DFT results

According to DFT-r2SCAN, rhombohedral CuSnAsTe (space group R3m) has a volume per atom of 27.2 A^3/atom.

At the DFT-HSE06 level, trigonal V2Ni (space group P-3m1) shows a volume per atom of 12.1 A^3/atom.

According to DFT-HSE06, tetragonal In2Au4PBi (space group I4/mmm) (remark: doubtful: it relaxed to a cell whose proportions differ from the given one's by over 8%) has a volume per atom of 22.2 A^3/atom.

Experiment gives HfSb2 (Pnnm) a volume of 24.00 Å³/atom (diffraction). At the DFT-PBEsol level, tetragonal HfSb2 (space group I4/mcm) shows a volume per atom of 23.1 A^3/atom.